GGA-PBE predicts that SnGeSe4 [I-4] has a lattice constant a of 6.191 Å, a lattice constant c of 10.03 Å, a density of 4.383 g/cm³, a mean distance to the nearest neighbour of 2.426 Å, a shortest distance from Sn to its first shell of neighbours of 2.587 Å and a longest distance from Sn to its first shell of neighbours of 2.587 Å.
rev-vdW-DF2 predicts that MoReSe₄ [P6̄m2, No. 187] (under an applied pressure of 3 GPa) has a density of states within about 0.2 eV of the Fermi level of 0.538 states/eV per atom.
MACE-MPA-0 (machine-learned potential) gives InGaNSb [R3m, No. 160] (ε_biax = +1% in the (0001) plane) a volume of 22.5 Å³/atom.
GGA-PBEsol gives Hf₂ZrTiO₈ [P4̄2m, No. 111] (+1.5% [100] uniaxial strain) a theoretical smallest direct gap of 3.401 eV.
GGA-PBE predicts that TaNb5N6 [Cm] (+1.5% biaxial strain in the (001) plane) has a volume of 10.9 Å³/atom.
GLLB-SC gives Mg₃ZnSi₄As₈ [P1, No. 1] a hole mass (harmonic mean over directions) of 0.306 m_e.
Measurements on unstrained MgTe (β, wurtzite, P63mc) find a band gap of 3.49 eV (direct). WC gives wurtzite MgTe [P63mc] (-2% biaxial strain in the (11-20) plane) a theoretical band gap of 2.36 eV.
r2SCAN meta-GGA predicts that Si2CGe [Cm] has a density of states within about 0.2 eV of the Fermi level of 0.360 states/eV per atom.
PET-OMat-S (machine-learned potential) predicts that AlWMo [I4mm, No. 107] has a lowest optical phonon at the zone centre (negative if imaginary) of 161.6 cm⁻¹.
MACE-MPA-0 (machine-learned potential) predicts that Ti₄CN₃ [Pmmm, No. 47] (ε_biax = +4.5% in the (001) plane) has a volume of 10.3 Å³/atom.
GGA-PBEsol predicts that ZrTi₂N₃ [P3̄m1, No. 164] (+1.5% [0001] uniaxial strain) has a density of states within about 0.2 eV of the Fermi level of 0.362 states/eV per atom, an energy relative to the unstrained cell of 2.457 meV/atom and a uniaxial stress, positive in tension of 5.392 GPa.
RPBE predicts that TiSi₂NbC₄ [P3m1, No. 156] ((0001) plane strained biaxially by -2.4%, remaining dimensions unchanged) has a theoretical band gap of 0.00 eV.
GLLB-SC gives Cd₄Mg₂SeS₅ [P3m1, No. 156] a hole mass (harmonic mean over directions) of 0.493 m_e.
revPBE predicts that InGaCdO4 [R3m] has a theoretical smallest direct gap of 0.816 eV.
DFT-LDA gives AuPdSn₂ [P3̄1m, No. 162] (same cell size and shape as AuCuSn₂) (remark: doubtful) a density of states within about 0.4 eV of the Fermi level of 0.404 states/eV per atom.
GGA-PBEsol predicts that cubic perovskite KBiO₃ has a bulk modulus of 95 GPa.
PBE+U gives CuInC₂O₆ [R3̄, No. 148] (under an applied pressure of 3 GPa) a theoretical smallest direct gap of 1.996 eV.
GGA-PBEsol predicts that Mg₃Cd₂O₅ [Immm, No. 71] (ε_biax = +3% in the (001) plane) has a longest distance from Cd to its first shell of neighbours of 2.387 Å and a strain normal to the (001) plane of -2.025 %.
GFN1-xTB (tight binding) gives Ge₉Si [R3m, No. 160] (remark: doubtful: the gap is so narrow that the bands may be crossed or inverted) a theoretical band gap of 0.06 eV.
GGA-PBEsol gives half-Heusler MgCuBi (remark: without LO-TO splitting) a highest zone-center phonon frequency of 196 cm-1.
revPBE+D3(BJ) predicts that MgGeO₃ [P4mm, No. 99] (under an applied pressure of 0.5 GPa) (remark: doubtful) has a hole mass (harmonic mean over directions) of 1.183 m_e.
PBEsol+D3 predicts that Cd₅S₃Se₂ [R3m, No. 160] has a theoretical band gap of 0.78 eV.
PET-MAD-S 1.6 (machine-learned potential) predicts that PdNiGe₂ [P2₁/m, No. 11] (ε_biax = +0.5% in the (001) plane) has an energy relative to the unstrained cell of 0.402 meV/atom and a mean in-plane stress, positive in tension of 0.866 GPa.
GGA-PBE gives InAlO₃ [I4/mcm, No. 140] a formation energy of -2.10 eV/atom.
In the lab, unstrained Ga2O3 (C2/m) shows a volume of 10.44 Å³/atom (273 K, diffraction). GGA-PBEsol gives monoclinic Ga₂O₃ (+3% [100] uniaxial strain) a volume of 10.7 Å³/atom.
As measured, NbP (I41md) has a highest zone-centre phonon of 389.2 cm⁻¹ (non-centrosymmetric body-centred tetragonal (NbAs type), single crystal, 300 K, polarized micro-Raman). GGA-PBE predicts that NbP [I4₁md, No. 109] (remark: without LO-TO splitting) has a highest zone-center phonon frequency of 382 cm-1.
GGA-PBEsol gives MoVSe₄ [Pc, No. 7] a net magnetic moment of 0.16 μB/atom.
PW91 gives cubic PdS₂ a density of states within about 0.4 eV of the Fermi level of 0.572 states/eV per atom.
GGA-PBEsol gives calcite-type ScBO3 [R-3c] a mean electron effective mass of 1.42 m_e.
optB88-vdW predicts that Hf₂ZrTiN₄ [P2/m, No. 10] has a density of states within about 0.2 eV of the Fermi level of 0.370 states/eV per atom.
In the lab, unstrained RuAl (Pm-3m) shows a = 2.992 Å (diffraction). In the lab, unstrained RuAl (CsCl type (B2), Pm-3m) shows a density of 7.87 g/cm³ (theoretical density). GGA-PBEsol predicts that CsCl-type RuAl (ε_biax = +2% in the (111) plane) has a lattice constant a of 3.004 Å, a density of 7.847 g/cm³, a mean distance to the nearest neighbour of 2.547 Å, a shortest distance from Ru to its first shell of neighbours of 2.547 Å, a longest distance from Ru to its first shell of neighbours of 2.620 Å and a strain normal to the (111) plane of -1.153 %.
When CoGe (Ni3Sn4 type, C2/m) is measured, the density is 8.24 g/cm³ (pycnometric). GGA-PBEsol gives CoGe [P6₃/mmc, No. 194] a density of 8.275 g/cm³, a mean distance to the nearest neighbour of 2.370 Å, a lattice constant a of 3.475 Å, a lattice constant c of 5.048 Å and a shortest distance from Co to another atom of 2.370 Å.